DFT results

compound	symmetry	case	observed	method	volume [Å^3/atom]
Ni3Ru7	No. 38	-1.6% biaxial strain in the (100) plane	-	PET-OMat-S (machine-learned potential)	12.7
GaInO3	R32	-	GaInO3 (P63/mmc): volume = 11.42 Å³/atom (diffraction)	MACE-MPA-0+D3(BJ) (machine-learned potential)	11.4